DFT results

- aluminium nitride, (0001) in-plane biaxial strain of +1.5%: DFT (PBEsol) average volume per atom 10.7 Å^3/atom [expt.: unstrained AlN (P63mc): volume 10.43 Å³/atom (diffraction)]
- rocksalt yttrium monoselenide: PW91 average volume per atom 24.0 Å^3/atom [expt.: volume 23.76 Å³/atom (diffraction)]
- Nb1 O6 Sr2 Ti1 (P4/mmm), uniaxially strained by +2% along [001]: DFT (PBEsol) average volume per atom 12.7 Å^3/atom
- Ge1 O8 Si3 (C2/m), (100) in-plane biaxial strain of +2%: rigid-ion Morse (force field) average volume per atom 8.8 Å^3/atom
- Mo1 S8 Ta1 W2 (P3m1), uniaxially strained by +3% along [11̄00]: PBE+D3(BJ) average volume per atom 18.0 Å^3/atom
- matlockite-type SrFCl (P4/nmm), (001) in-plane biaxial strain of +1.2%: DFT (PBE) average volume per atom 20.8 Å^3/atom [expt.: unstrained SrFCl (P4/nmm): volume 19.74 Å³/atom (diffraction)]
- wurtzite GaAs (P63mc), +3% biaxial strain in the (0001) plane: PBE+D3(BJ) average volume per atom 24.3 Å^3/atom [expt.: unstrained GaAs (F-43m): volume 22.59 Å³/atom (diffraction)]
- Co3 Pd1 Pt2 (P3m1): EAM (force field) average volume per atom 13.2 Å^3/atom
- cadmium metavanadate (Fm3̄m), at a pressure of 10 GPa: MACE-MPA-0 (machine-learned potential) average volume per atom 11.3 Å^3/atom [expt.: CdV2O6 (C2/m) at ambient pressure: volume 12.01 Å³/atom (diffraction)]
- Mg4 O8 Si1 Sn1 (F4̄3m): DFT (PBEsol) average volume per atom 10.7 Å^3/atom
- Mg1 O2 Zn1 (Fmm2): rigid-ion Morse (force field) average volume per atom 11.9 Å^3/atom
- Cr3 In1 N4 (Pm3̄m): SevenNet-l3i5 (machine-learned potential) (remark: not the ground state) average volume per atom 10.2 Å^3/atom
- Co2 Fe3 Ni1 (Cmmm), uniaxially strained by -0.5% along [010]: EAM (force field) (remark: doubtful: it relaxed to a cell whose proportions differ from the given one's by over 8%) average volume per atom 11.4 Å^3/atom
- Pb2 S3 Sn1 (Immm), (001) in-plane biaxial strain of +4.5%: DFT (PBEsol) average volume per atom 26.4 Å^3/atom
- magnesium monoxide: MACE-MPA-0 (machine-learned potential) average volume per atom 9.6 Å^3/atom [expt.: volume 9.35 Å³/atom (300 K, diffraction)]
- Co1 Fe1 Li2 P2 (P4̄m2): DFT (PBE) average volume per atom 13.1 Å^3/atom
- Ba1 O6 Pb1 Zr2 (I4mm): DFT (PBEsol) average volume per atom 14.5 Å^3/atom
- TaNbC (P3m1): DFT (PBEsol) average volume per atom 13.7 Å^3/atom
- Fe2PtPdNi8 (Pm): EAM (force field) average volume per atom 11.5 Å^3/atom
- Hf1 S1 Se1 (P2/m), (100) in-plane biaxial strain of +1.5%: PET-OMat-S+D3(BJ) (machine-learned potential) average volume per atom 23.5 Å^3/atom
- InGaBi2 (R3m): DFT (PBEsol) average volume per atom 35.4 Å^3/atom
- Cs2CdSe2O6 (R-3m): DFT-LDA average volume per atom 17.5 Å^3/atom [expt.: volume 18.52 Å³/atom (298 K, diffraction)]
- NaClF2 (R-3m): DFT (PBEsol) average volume per atom 15.8 Å^3/atom
- Zr3PtS8 (R-3m): PET-MAD-S 1.6 (machine-learned potential) average volume per atom 22.9 Å^3/atom